compound, symmetry, case, measured, theory, remark, result
ordered W0.5Mo0.5Se2, No. 187, "Sb_W, under +2.4% of biaxial strain in the (0001) plane, 1 in 4", -, PET-OMat-S (machine-learned potential), doubtful: it includes the strain energy of another functional's geometry, substitution energy 4.27 eV
SnS2, No. 227, "(001)-oriented surface, 10.5 Å film", "SnS2 (2H polytype, hexagonal layered, P-3m1): ionisation energy = 6.44 eV (single crystal, (001) face, 300 K, XPS valence band and secondary electron cut-off)", DFT (PBE), -, ionization energy 6.00 eV
zinc-blende GaBi, F-43m, "Ge substituting for Ga, 1 in 16", -, DFT (PBEsol), -, lattice constant a 6.344 Å; mean distance from the doped site to its 4 nearest neighbours 2.783 Å; change in volume per atom 0.529 %
BaPb3S2O10, Cm, -, -, DFT (PBE), -, volume 17.3 Å³/atom
ZrTiO4, -, "(100) film, about 10 Å thick", -, DFT (r2SCAN), -, ionization energy 6.63 eV
MoNi, No. 123, "W_Mo, under +1.6% of biaxial strain in the (001) plane, 12.5% W", -, DFT (PBEsol), -, lattice constant a 2.649 Å; lattice constant c 3.680 Å; mean distance from the doped site to its 12 nearest neighbours 2.633 Å; change in volume per atom 0.097 %
Cs2LiInCl6, No. 225, -, -, HSE06@PBE, -, computed widest gap near the Fermi level 4.330 eV; computed gap between filled and empty levels 4.330 eV
Ta2CN, Pmma, "H substituting for N, 1 in 8", -, DFT (r2SCAN), -, substitution energy 3.53 eV
ordered Ge0.5Si0.5O2, No. 4, -, -, LAK, -, computed smallest direct gap 5.008 eV
ordered Mg0.25Zn0.75O, No. 8, -, -, rigid-ion Morse (force field), -, volume 11.7 Å³/atom
Ta2ZrN3, No. 189, "(10-10)-oriented surface, 9.2 Å film", -, DFT (PBE), -, density of states within about 0.2 eV of the Fermi level 0.392 states/eV per atom
ScAlO3, No. 12, "(001)-oriented surface, 12.8 Å film", -, rigid-ion Morse (force field), -, surface energy 1.34 J/m2